Computed values

1. VAgRb2S4 (Fddd): RPBE atomic volume 32.8 Å³/atom; vs experiment: volume 28.16 Å³/atom (diffraction)
2. wurtzite InN (P63mc): PBE+D3 atomic volume 15.7 Å³/atom; vs experiment: volume 15.39 Å³/atom (diffraction)
3. chalcopyrite SnZnAs2 (I-42d): r2SCAN0 second-order elastic constant C33 103 GPa, second-order elastic constant C44 50.5 GPa, second-order elastic constant C66 50.2 GPa
4. wurtzite CdSe (P63mc): HSE06 hybrid DFT formation energy -0.76 eV per atom; vs experiment: formation enthalpy -143.8 kJ/mol (α, 298.15 K, second law evaluation, transpiration vapour pressure)
5. cubic perovskite MnTlCl3: SCAN isotropic modulus of rigidity 20.0 GPa, tensile modulus (isotropic) 51.6 GPa, polycrystalline Poisson's ratio ν 0.293, second-order elastic constant C11 71.4 GPa, second-order elastic constant C12 26.5 GPa, second-order elastic constant C13 26.5 GPa
6. wolframite NbInO4: revPBE formation energy -2.07 eV per atom
7. ferberite (WFeO4) (P2/c): r2SCAN+rVV10 a-axis length 4.663 Å, length of lattice vector b 5.684 Å, unit-cell parameter c 4.930 Å, unit cell parameter beta 89.38 °; vs experiment: a = 4.742, b = 5.716, c = 4.971 Å (single crystal, 300 K, single-crystal XRD, on the paper's own axes)
8. Cs2MgGe3Se8 (P212121): vdW-DF-cx atomic volume 30.4 Å³/atom; vs experiment: volume 30.95 Å³/atom (293 K, diffraction)
9. skutterudite Ru4CeSb12: BLYP net magnetization 0.01 μ_B/atom
10. cubic BAs: LAK isotropic modulus of rigidity 140 GPa, tensile modulus (isotropic) 313 GPa, polycrystalline Poisson's ratio ν 0.115, second-order elastic constant C11 289 GPa, second-order elastic constant C12 59.0 GPa, second-order elastic constant C13 59.0 GPa; vs experiment: shear modulus 128 GPa (cubic), Young's modulus 388 GPa (cubic, single crystal), Poisson's ratio 0.22 (cubic), C11 285 GPa (zinc blende, single crystal, surface acoustic waves and picosecond ultrasonics), C12 79.5 GPa (cubic, single crystal, 298 K)
11. CsCl-type LaAg (Pm-3m), on the r2SCAN structure: RPA bulk modulus B 59 GPa; vs experiment: bulk modulus 48.9 GPa (270 K, from measured elastic constants)
12. V2CaO6 (C2/m): SCAN formation energy -2.85 eV per atom; vs experiment: formation enthalpy -2329.3 kJ/mol, or -2.6824 eV/atom (single crystal, 298 K)
13. BaMnO3 (P63mc): SCAN spin magnetic moment μ_S on the manganese atom 2.31 Bohr magnetons; vs experiment: BaMnO3 (hexagonal, P63/mmc): ordered moment 3 μB (for Mn, 1.8 K)
14. KI (Fm-3m): HSE06 hybrid DFT isotropic modulus of rigidity 5.96 GPa, tensile modulus (isotropic) 15.2 GPa, polycrystalline Poisson's ratio ν 0.270, second-order elastic constant C11 25.4 GPa, second-order elastic constant C12 3.8 GPa, second-order elastic constant C13 3.8 GPa; vs experiment: shear modulus 5.9 GPa (298 K, Hill average of single-crystal elastic constants, ultrasonic), Young's modulus 15.34 GPa (NaCl structure, polycrystal, 298 K, Voigt-Reuss-Hill average of single-crystal constants, from single-crystal elastic constants), Poisson's ratio 0.288 (rock salt, single crystal, 298 K, Hill average of single-crystal constants, ultrasonic pulse), C11 27.1 GPa (cubic, single crystal, 300 K), C12 4.3 GPa (cubic, single crystal, 298 K)
15. Cd3As2 (I41/acd): MS2 theoretical energy gap 0.00 eV; vs experiment: optical gap 0.2 eV (5 K, infrared reflectivity)
16. rock-salt RbH (Fm-3m): B3LYP formation energy -0.26 eV per atom; vs experiment: formation enthalpy -52 kJ/mol, or -0.269 eV/atom (298 K)